Simulation summary

orthorhombic ScYO3 (Pnma, orthorhombic), -1% [001] uniaxial strain by DFT (PBEsol) -> median energy of optical excitations 8.174 eV, E_strained − E_unstrained 0.901 meV/atom, σ_uniaxial (tensile > 0) -2.164 GPa
rhombohedral CuCo7Nb3Ti (R3m, rhombohedral), -4.5% [11-20] uniaxial strain by r2SCAN meta-GGA -> ⟨ε_⊥⟩ 1.415 %
orthorhombic VTlF8 (Amm2, orthorhombic) by GW (G0W0@r2SCAN) -> theoretical energy gap 4.07 eV
tetragonal AgGdOS (P4/nmm, tetragonal) by DFT (PBEsol) (remark: without LO-TO splitting) -> highest optical phonon frequency at Γ 489 cm-1
In5PSb4 (I-4), at 3 GPa by HSE06 hybrid DFT -> theoretical minimum direct band gap 0.770 eV
tetragonal Au2Pd4PtIr (I4/mmm, tetragonal) by r2SCAN+rVV10 (remark: doubtful: the average over energy may be far from the value at the Fermi level itself, and can even change the other way) -> near-Fermi-level density of states (DOS, window half-width ≈ 0.2 eV) 1.161 states/eV per atom
SiP2O7 (P63/m), +1% biaxial strain in the (0001) plane by HSE06@PBE -> theoretical minimum direct band gap 8.045 eV
orthorhombic Sc4P3S (Cmmm, orthorhombic), (100) plane strained biaxially by +1.6% by r2SCAN meta-GGA -> unit cell dimension a 7.423 angstrom, cell length b 10.75 angstrom, unit-cell parameter c 3.799 angstrom, theoretical density 3.339 g/cm^3, avg. NN distance r_NN 2.649 angstrom, minimum first-shell coordination distance d_min of Sc 2.629 angstrom
tetragonal Co8RhPt (P4/m, tetragonal), (001) plane strained biaxially by +2% by SevenNet-l3i5 (machine-learned potential) -> volume per atom 11.7 A^3/atom
cubic AlZn7 (Fm-3m, cubic) by DFT (PBEsol) -> lowest ω_opt(Γ) (< 0 if imaginary) 123.5 cm-1
monoclinic WSr3O6 (C2/m, monoclinic), (010) plane strained biaxially by +2% by HSE06+BSE -> binding energy of the first direct exciton 1.165 eV, lowest dipole-allowed exciton energy 3.966 eV, BSE refractive index at 589 nm 2.141
RuSe2 (Pa-3) by rev-vdW-DF2 -> volume per atom 17.8 A^3/atom [lab value: volume = 17.42 Å³/atom (diffraction)]